Task: estimate the r2SCAN+D3(BJ) result for Sc2Bi2Sb2S9 (Cm, monoclinic).
Answer: mean atomic volume 24.0 Å³/atom

Task: estimate the DFT-HSE06 result for SrCaPd2CuGe3 (P1, triclinic).
Answer: mean atomic volume 20.5 Å³/atom

Q: What does MACE-MPA-0 (machine-learned potential) give for PtNi3Ge4 (Pm)?
A: The mean atomic volume is 14.6 Å³/atom.

Task: estimate the CHGNet 0.3.0 (machine-learned potential) result for Sn5SSe3Te (R3m, rhombohedral).
Answer: mean atomic volume 28.2 Å³/atom

Q: What does PET-OMAD-S (machine-learned potential) give for HfGeSi2O8 (P3, trigonal)?
A: The mean atomic volume is 18.8 Å³/atom.

Task: estimate the DFT-r2SCAN result for Tl2Cu2ZrSe4 (C2/m, monoclinic) (ε_biax = -0.5% in the (001) plane).
Answer: mean atomic volume 23.5 Å³/atom

Q: What does DFT-PBEsol give for Ni3Ag2In (C2, monoclinic) (under 10 GPa)?
A: The mean atomic volume is 13.2 Å³/atom.

Task: estimate the DFT-PBEsol result for Ta3W2Al6 (Cmmm, orthorhombic).
Answer: mean atomic volume 15.7 Å³/atom

Q: What does DFT-PBEsol give for Co3Pt2Cu (C2/m, monoclinic) (ε_biax = -2.25% in the (001) plane)?
A: The mean atomic volume is 12.1 Å³/atom.

Task: estimate the PET-OMat-S (machine-learned potential) result for Hf7AlC2N2 (Pmm2, orthorhombic).
Answer: mean atomic volume 15.5 Å³/atom

Q: What does DFT-r2SCAN give for CsCl-type VRu (-1.2% uniaxial strain parallel to [111])?
A: The mean atomic volume is 13.3 Å³/atom.
In experiments on unstrained VRu (Pm-3m), the volume is 13.37 Å³/atom (diffraction).

Q: What does r2SCAN+rVV10 give for V5Pd (C2/m, monoclinic)?
A: The mean atomic volume is 13.3 Å³/atom.